Zr4MnPdP2 (No. 6) was studied in PET-OMat-S (machine-learned potential), where its enthalpy of formation equals -0.9 eV atom⁻¹.
YLuTi2O7 (C2) was studied in DFT (LDA) (remark: doubtful: it includes the strain energy of another functional's geometry), where its enthalpy of formation equals -3.7 eV atom⁻¹.
Ca2ReRh3 (R-3m) was studied in DFT-r2SCAN (remark: doubtful: it includes the strain energy of another functional's geometry), where its enthalpy of formation equals -0.3 eV atom⁻¹.
Within SCAN, Zr3Pd3Al2Ga (No. 40) (remark: doubtful: it includes the strain energy of another functional's geometry) is found to have an enthalpy of formation of -0.9 eV atom⁻¹.
Cu4GaGe3 (R3) was studied in SevenNet-l3i5 (machine-learned potential), where its enthalpy of formation equals 0.1 eV atom⁻¹.
BaCdCu2P2 (No. 164) was studied in DFT-HSE06 (remark: doubtful: it includes the strain energy of another functional's geometry), where its enthalpy of formation equals -0.5 eV atom⁻¹.
Within DFT-PBEsol, Cu2ZnZrSe4 (No. 39) is found to have an enthalpy of formation of -0.5 eV atom⁻¹.
Within DFT (LDA), TiVMo2N4 (P3m1) (remark: doubtful: it includes the strain energy of another functional's geometry) is found to have an enthalpy of formation of -1.2 eV atom⁻¹.
Cu2Si3 (No. 164) was studied in DFT-HSE06 (remark: doubtful: it includes the strain energy of another functional's geometry), where its enthalpy of formation equals 0.4 eV atom⁻¹.
Cs3NaS4 (No. 71) was studied in MS2 (remark: doubtful: it includes the strain energy of another functional's geometry), where its enthalpy of formation equals -1.0 eV atom⁻¹.
Within SevenNet-0 (machine-learned potential), AuAg2Sn3 (No. 194) is found to have an enthalpy of formation of -0.1 eV atom⁻¹.
SrZn2PbTe4 (No. 10) was studied in DFT-PBEsol, where its enthalpy of formation equals -0.5 eV atom⁻¹.
Within PET-MAD-S 1.6 (machine-learned potential), Mg2Ge2P3As (C2) is found to have an enthalpy of formation of -0.4 eV atom⁻¹.
Within PET-OMat-S (machine-learned potential), Rb3VSeTe3 (No. 160) is found to have an enthalpy of formation of -0.8 eV atom⁻¹.
Sc2Se2Te (R3m) was studied in RPA@r2SCAN, where its enthalpy of formation equals -1.7 eV atom⁻¹.
Within revTPSS, In5C3N (No. 186) (remark: doubtful: it includes the strain energy of another functional's geometry) is found to have an enthalpy of formation of 0.8 eV atom⁻¹.
Within DFT-HSE06, LaLi5 (No. 216) is found to have an enthalpy of formation of 0.1 eV atom⁻¹.
LiHfRh4Zn2 (P4/mmm) was studied in DFT-PBEsol, where its enthalpy of formation equals -0.5 eV atom⁻¹.
Within DFT (LDA), LiSr4TaNb2O12 (No. 139) (remark: doubtful: it includes the strain energy of another functional's geometry) is found to have an enthalpy of formation of -3.2 eV atom⁻¹.
Mg2Cu (No. 225) was studied in DFT-PBEsol, where its enthalpy of formation equals 0.1 eV atom⁻¹. As measured, Mg2Cu (Fddd) has a formation enthalpy of -28.65 kJ/mol (calorimetry).
Au3PdIn2 (No. 156) was studied in DFT-PBEsol, where its enthalpy of formation equals -0.1 eV atom⁻¹.
Fe2CoNi5 (No. 47) was studied in DFT-PBEsol, where its enthalpy of formation equals -0.1 eV atom⁻¹.
Within DFT (LDA), Li8Zn (I4/mmm) (remark: doubtful: it includes the strain energy of another functional's geometry) is found to have an enthalpy of formation of 0.0 eV atom⁻¹.
Within vdW-DF-cx, Ag4SeF2 (No. 10) is found to have an enthalpy of formation of -0.6 eV atom⁻¹.